Computed values

With PET-OMat-S+D3(BJ) (machine-learned potential), we obtain for hexagonal tungsten disulfide (P-6m2) an average volume per atom of 18.0 Å^3/atom. In experiments on WS2 (R3m), the volume is 17.74 Å³/atom (diffraction). Calculations on orthorhombic Cu2 Mg1 Se4 Si1 (Pmn21) (+0.5% axial strain in the [010] direction) with r²SCAN yield an average volume per atom of 22.0 Å^3/atom. When unstrained Cu2 Mg1 Se4 Si1 (Pmn21) is measured, the volume is 21.98 Å³/atom (293 K, diffraction). With SevenNet-0 (machine-learned potential), we obtain for monoclinic sodium antimony disulfide (starting from the C2/c structure) an average volume per atom of 25.1 Å^3/atom. In experiments on NaSbS2 (P-1), the volume is 23.95 Å³/atom (diffraction). Calculations on GeS (Amm2) with r²SCAN+rVV10 yield an average volume per atom of 21.2 Å^3/atom. In experiments on GeS (Pnma), the volume is 20.48 Å³/atom (diffraction). Calculations on RePd4Ag (Pmmm) with GGA-PBEsol yield an average volume per atom of 14.7 Å^3/atom. Calculations on rhombohedral Ba1 In2 O4 (R-3m) with rev-vdW-DF2 yield an average volume per atom of 17.4 Å^3/atom. Measurements on Ba1 In2 O4 (P21/c) find a volume of 14.68 Å³/atom (diffraction). With HSE, we obtain for orthorhombic As2 In3 Sb1 (Immm) ((001)-plane biaxial strain: +1%) an average volume per atom of 24.9 Å^3/atom. Calculations on tetragonal Fe3 Mn1 Pt1 (I4mm) with r²SCAN yield an average volume per atom of 13.1 Å^3/atom. With GGA-PBEsol, we obtain for PbSnSTe (R3m) an average volume per atom of 28.2 Å^3/atom. Calculations on orthorhombic Ca1 Ga1 Sn4 (Immm) with r²SCAN yield an average volume per atom of 26.7 Å^3/atom. Calculations on niccolite (nickel arsenide) with revTPSS yield an average volume per atom of 13.8 Å^3/atom. Experiment gives it a volume of 14.07 Å³/atom (diffraction). Calculations on monoclinic In2 Se3 Y7 (C2/m) with GGA-PBEsol yield an average volume per atom of 26.2 Å^3/atom. With MACE-MPA-0+D3(BJ) (machine-learned potential), we obtain for rhombohedral ordered Hf0.75Ti0.25O2 (R-3m) (under 12 GPa) an average volume per atom of 9.9 Å^3/atom. With BEEF-vdW, we obtain for Ag4Al5 (P-1) an average volume per atom of 17.2 Å^3/atom. Calculations on Ag3In (I4/mmm) (-1.6% uniaxial strain along [001]) with r²SCAN yield an average volume per atom of 18.3 Å^3/atom. Measurements on unstrained Ag3In (Pm-3m) find a volume of 17.79 Å³/atom (diffraction). With GGA-PBEsol, we obtain for tetragonal Co4 Sc3 Ta1 (P4/mmm) ((001)-plane biaxial strain: -1%) an average volume per atom of 14.3 Å^3/atom. Calculations on monoclinic Ag2 Ge1 Sn3 Te6 (C2/m) with r²SCAN yield an average volume per atom of 28.2 Å^3/atom. With HSE12s, we obtain for rhombohedral N6 Sc8 Zr1 (R-3) an average volume per atom of 14.1 Å^3/atom. Calculations on monoclinic Al2 Mg1 S2 Se2 (C2) with r²SCAN yield an average volume per atom of 23.5 Å^3/atom. Calculations on trigonal Cd3 Mg1 Se1 Te3 (P3m1) ((0001)-plane biaxial strain: -2.4%) with PET-OMat-S (machine-learned potential) yield an average volume per atom of 33.2 Å^3/atom. Calculations on tetragonal Pb1 Se2 Zn1 (I-42d) with r²SCAN yield an average volume per atom of 27.3 Å^3/atom. With GGA-PBEsol, we obtain for monoclinic Ge2 Se1 Sn2 Te3 (Cm) an average volume per atom of 27.6 Å^3/atom. With r²SCAN, we obtain for beta-magnesium pyrovanadate ((001)-plane biaxial strain: -3%) an average volume per atom of 11.8 Å^3/atom. Measurements on unstrained Mg2V2O7 (P-1) find a volume of 12.13 Å³/atom (diffraction). Calculations on orthorhombic As1 Mg1 P1 (C222) with r²SCAN+rVV10 yield an average volume per atom of 22.5 Å^3/atom. Calculations on ZnMoSe4 (P2/c) with PET-OMAD-S (machine-learned potential) yield an average volume per atom of 21.6 Å^3/atom. Calculations on teepleite (Na2H4BO4Cl) with GGA-PBEsol yield an average volume per atom of 10.4 Å^3/atom. Measurements on it find a volume of 10.64 Å³/atom (diffraction). With MACE-MPA-0 (machine-learned potential), we obtain for RhCo2Ru2Al5 (P4/mmm) an average volume per atom of 12.8 Å^3/atom. Calculations on rhombohedral C1 Si1 Sn2 (R3m) with GGA-PBEsol yield an average volume per atom of 19.3 Å^3/atom. With HSE, we obtain for B7N4P3 (I-4m2) (+2% uniaxial strain along [100]) an average volume per atom of 8.1 Å^3/atom. Calculations on rhombohedral Bi1 Cu1 In2 (R3m) (under 1.5 GPa) with WC yield an average volume per atom of 23.9 Å^3/atom. With rev-vdW-DF2, we obtain for trigonal Mo2 Pt1 Se4 Te2 (P3m1) an average volume per atom of 23.0 Å^3/atom. With GGA-PBEsol, we obtain for monoclinic Co1 Fe1 Ge4 Y2 (C2) ((001)-plane biaxial strain: +0.75%) an average volume per atom of 17.4 Å^3/atom.